When Cu6Zn (R-3) is calculated with DFT (LDA), the density of states N(E) averaged over approximately EF ± 0.2 eV is 0.269 states/eV per atom.
We ran DFT-PBEsol on ZrInSeS (R3m) and found that its ΔEf is -1.09 eV per atom.
When the (010) surface of monoclinic La2Mn2CGe2 (C2/m, #12) (6.1 Å thick layer) is calculated with DFT-PBEsol, the electron work function is 3.58 eV.
We ran SCAN+rVV10 on neutral antisite La on the Y sublattice (La_{Y}) in tetragonal LaYBC2 (I4mm, #107) (periodic cell with 25 atoms) and found that its density of states N(E) averaged over approximately EF ± 0.4 eV is 0.260 states/eV per atom.
We ran DFT (LDA) on the (100) surface of tetragonal Al2BP2As (I-4m2, #119) (9.1 Å thick layer) (remark: doubtful: it includes the strain energy of another functional's geometry) and found that its surface energy is 0.94 J m⁻².
We ran r2SCAN+SOC on a neutral H vacancy (V_{H}) in fluorite-type PuH2 (periodic cell with 24 atoms) (remark: not the ground state) and found that its density of states N(E) averaged over approximately EF ± 0.4 eV is 0.985 states/eV per atom, its total magnetization of the cell is 43.18 Bohr magnetons, its highest spin magnetic moment among all atomic sites is 5.129 Bohr magnetons and its largest magnitude of the atomic orbital moment μL is 1.642 Bohr magnetons.
We ran WC on the (010) surface of orthorhombic TaNb2Mo3 (Amm2, #38) (4.8 Å thick layer) (remark: doubtful: it includes the strain energy of another functional's geometry) and found that its surface energy is 3.30 J m⁻².
When the (100) surface of CaNiRuGe2 (I-4m2) (6.0 Å film) is calculated with MACE-MPA-0 (machine-learned potential), the surface energy is 1.34 J m⁻².
When orthorhombic FeCoNi5Pt (Immm, #71) is calculated with EAM (force field), the bulk modulus B is 190 GPa.
When Ta2VO6 (C2/m) is calculated with DFT (r2SCAN), the highest spin magnetic moment among all atomic sites is 2.377 Bohr magnetons.
We ran r2SCAN+SOC on the (110) surface of tetragonal TaRh4Al5 (P4/mmm, #123) (6.2 Å thick layer) (remark: doubtful: it includes the strain energy of another functional's geometry) and found that its surface energy is 2.14 J m⁻².
When the (001) surface of alpha-PbCl2-type MnF2 (10.3 Å thick layer) is calculated with N12 (remark: not the ground state; doubtful: the cells may differ in a second way, such as a distortion that only some of them made, so their differences needn't come from the stated change), the electron affinity χ is 3.97 eV.
We ran DFT (LDA) on a neutral P vacancy (site 1 of 6) in GaB2P3 (Cm) (24-atom cell) (remark: doubtful: the moment doesn't fit the electron count, so bands are partly filled on this k-mesh) and found that its total magnetization of the cell is 0.801 Bohr magnetons and its highest spin magnetic moment among all atomic sites is 0.195 Bohr magnetons.
We ran hybrid DFT (HSE06) on the (110) surface of tetragonal Co5CuGa4 (P4/mmm, #123) (6.0 Å thick layer) (remark: doubtful) and found that its electron work function is 4.40 eV.
We ran DFT (r2SCAN) on a sheet of HfZrS2Te2 and found that its cell parameter a is 3.852 Å, its b is 6.630 Å and its out-of-plane distance between the outermost atoms is 3.643 Å.
We ran hybrid DFT (HSE06) on the (001) surface of tetragonal VPd2NiGe2 (P-4m2, #115) (13.3 Å thick layer) and found that its density of states N(E) averaged over approximately EF ± 0.2 eV is 0.225 states/eV per atom, its spin polarization around the Fermi energy is -17.48 % and its highest spin magnetic moment among all atomic sites is 2.124 Bohr magnetons.
We ran vdW-DF2 on tetragonal Ba3NiO5 (I4/mcm, #140) and found that its density of states N(E) averaged over approximately EF ± 0.4 eV is 0.733 states/eV per atom, its spin polarization around the Fermi energy is 41.36 % and its highest spin magnetic moment among all atomic sites is 1.217 Bohr magnetons.
We ran DFT (LDA) on the (110) surface of cubic CsNa2Bi (Fm-3m, #225) (11.5 Å thick layer) and found that its electron affinity χ is 2.56 eV.
Experiment gives KCuTe (P63/mmc) a volume of 28.57 Å³/atom (diffraction). We ran r2SCAN+SOC on hexagonal KCuTe (P63/mmc, #194) and found that its volume is 28.7 Å³ per atom.
When the (001) surface of monoclinic Ir2Ni8Zn (C2/m, #12) (10.9 Å thick layer) is calculated with HISS, the density of states N(E) averaged over approximately EF ± 0.2 eV is 0.224 states/eV per atom, the spin polarization around the Fermi energy is 19.80 % and the highest spin magnetic moment among all atomic sites is 1.131 Bohr magnetons.
When Ti incorporated on the Cd sublattice (Ti_{Cd}) in orthorhombic CdP2 (Pna21, #33) (sublattice concentration 1/8) is calculated with PBEsol+DMFT, the maximum long-time d-shell magnetic moment in the paramagnetic phase is 1.902 Bohr magnetons and the max. d-shell μ_inst is 2.173 Bohr magnetons.
When a slab cut parallel to the (010) plane of Al5P3As2 (around 8 Å thick, {110} surface in the parent cubic setting, substitutional N on the outermost As sites) is calculated with HISS, the valence band maximum below the vacuum level is 5.93 eV.
When monoclinic InHf3Zr2N4 (Cm, #8) is calculated with PET-MAD-S 1.6 (machine-learned potential), the ΔEf is -1.05 eV per atom.
We ran hybrid DFT (HSE06) on the (100) surface of orthorhombic Ca3RhCu (Pmmn, #59) (12.6 Å thick layer) (remark: doubtful) and found that its density of states N(E) averaged over approximately EF ± 0.2 eV is 0.500 states/eV per atom.
When a freestanding sheet of monoclinic Ta4WSe10 (Cm, #8) (2L) is calculated with MS-B86bl, the electron work function is 5.25 eV.
When orthorhombic Hf3Ti3Si4 (Amm2, #38) is calculated with MS2, the density of states N(E) averaged over approximately EF ± 0.4 eV is 0.693 states/eV per atom.
We ran DFT-PBEsol on orthorhombic Pb5STe2Se2 (Imm2, #44) and found that its ΔEf is -0.45 eV per atom.
We ran DFT-PBEsol on a neutral Pt interstitial in ZrPt5As (P4/mmm) (28-atom cell) and found that its density of states N(E) averaged over approximately EF ± 0.4 eV is 0.410 states/eV per atom.
We ran hybrid DFT (HSE06) on In incorporated on the Ag sublattice (In_{Ag}) (6-fold site) in triclinic BaAg2Bi2 (P-1, #2) (sublattice concentration 1/12) and found that its ΔE_sub is -0.14 eV.
When a (100) film of CaVO3 (about 8 Å thick) is calculated with hybrid DFT (HSE06) (remark: doubtful), the electron affinity χ is 4.53 eV.
When neutral antisite Al on the Sc sublattice (Al_{Sc}) in tetragonal MgSc2Al9 (P4/mmm, #123) (relative to the pure elements, supercell of 48 atoms) is calculated with PET-MAD-S 1.6 (machine-learned potential), the ΔEf is 2.24 eV.
We ran PBEsol+D3(BJ) on In incorporated on the Al sublattice (In_{Al}) in tetragonal Al2Se3 (I41md, #109) (sublattice concentration 1/16) (remark: doubtful: it includes the strain energy of another functional's geometry) and found that its ΔE_sub is 0.84 eV.